First-principles data

Within DFT-PBEsol, tetragonal Fe6ZnGe in No. 123 is found to have a volume of 12 Å³ per atom.

Within Stillinger-Weber (force field), rhombohedral Hg7Se5Te2 in No. 160 ((0001) plane strained biaxially by -1.5%) is found to have a volume of 29 Å³ per atom.

hexagonal TiPtSn in No. 194 was studied in PET-MAD-S 1.6 (machine-learned potential), where its volume equals 17 Å³ per atom. Experimentally, TiPtSn (F-43m) has a volume of 19.48 Å³/atom (diffraction).

tetragonal ordered Si0.5Ge0.5S2 in No. 82 ((100) plane strained biaxially by -1%) was studied in hybrid DFT (HSE06), where its volume equals 23 Å³ per atom.

orthorhombic SrAg2SiTe4 in No. 23 was studied in DFT-PBEsol, where its volume equals 29 Å³ per atom.

Zn2SiSe4 in Fd-3m was studied in optPBE-vdW, where its volume equals 22 Å³ per atom.

Within GFN1-xTB (tight binding), cubic Pt7Al in No. 225 is found to have a volume of 16 Å³ per atom.

monoclinic Mg2AgGaSeO3 in No. 8 was studied in DFT (r2SCAN), where its volume equals 15 Å³ per atom.

Within DFT (r2SCAN), rhombohedral Mg2Cu3SbO6 in No. 167 ((10-10) plane strained biaxially by -1.6%) is found to have a volume of 12 Å³ per atom.

Within SevenNet-l3i5 (machine-learned potential), orthorhombic Sc4AsSe3 in No. 65 (uniaxially strained by +3% along [010]) is found to have a volume of 21 Å³ per atom.

rhombohedral Ta2Mn3Co in No. 166 was studied in DFT (r2SCAN), where its volume equals 13 Å³ per atom.

Within DFT (r2SCAN), Pt3AgZn2 in P4/mmm is found to have a volume of 15 Å³ per atom.

Within r2SCAN+D3(BJ), Sr2UCdO6 in Fm-3m is found to have a volume of 15 Å³ per atom.

Rb2MoBr6 in Fm-3m was studied in DFT (r2SCAN), where its volume equals 33 Å³ per atom.

Within DFT-PBEsol, hexagonal LaAuSi in No. 186 is found to have a volume of 23 Å³ per atom.

rock-salt TaC in Fm-3m was studied in PET-MAD-S 1.6 (machine-learned potential), where its volume equals 11 Å³ per atom. In experiments on TaC (Fm-3m), the volume is 11.04 Å³/atom (diffraction).

Within MACE-MPA-0 (machine-learned potential), tetragonal Nb3Si2 in No. 127 (external pressure of 10 GPa) is found to have a volume of 15 Å³ per atom.

Within DFT-PBEsol, monoclinic BaCaY2O8 in No. 8 is found to have a volume of 14 Å³ per atom.

triclinic Ag2Zn2AlGaSe6 in No. 1 (uniaxially strained by -3% along [010]) was studied in DFT (r2SCAN), where its volume equals 24 Å³ per atom.

Within r2SCAN+rVV10, RuCo5 in P-62m (remark: doubtful) is found to have a volume of 11 Å³ per atom.

Within DFT-PBEsol, monoclinic Sr2VNbO6 in No. 12 (collinear AFM, moments changing sign from one (001) plane to the next) is found to have a volume of 12 Å³ per atom.

Within r2SCAN+D3(BJ), triclinic C12H8Br2AuN4 in No. 2 is found to have a volume of 13 Å³ per atom.

tetragonal CaAl2Te4 in No. 111 was studied in mBEEF, where its volume equals 38 Å³ per atom.

Within DFT-PBEsol, BaCaZnSe3 in P21/m is found to have a volume of 26 Å³ per atom.

Within r2SCAN+D3(BJ), tetragonal CaSn2Cu3O6 in No. 99 is found to have a volume of 15 Å³ per atom.

monoclinic Li2HgGeS3Se in No. 8 was studied in hybrid DFT (HSE06), where its volume equals 22 Å³ per atom.

Within DFT (r2SCAN), beta-SnS in Cmcm (-2% biaxial strain in the (010) plane) is found to have a volume of 24 Å³ per atom. Experimentally, unstrained SnS (Pnma) has a volume of 24.54 Å³/atom (diffraction).

trigonal ordered MgS0.125Se0.875 in No. 156 was studied in SevenNet-0 (machine-learned potential), where its volume equals 27 Å³ per atom.

Within SOGGA, tetragonal CaAuMg3 in No. 107 is found to have a volume of 24 Å³ per atom.

IrBO3 in R-3c was studied in DFT-PBEsol, where its volume equals 9 Å³ per atom.

trigonal VSeTe in No. 156 was studied in rev-vdW-DF2, where its volume equals 22 Å³ per atom.

orthorhombic NbMoAuAl5 in No. 25 was studied in r2SCAN+SOC, where its volume equals 16 Å³ per atom.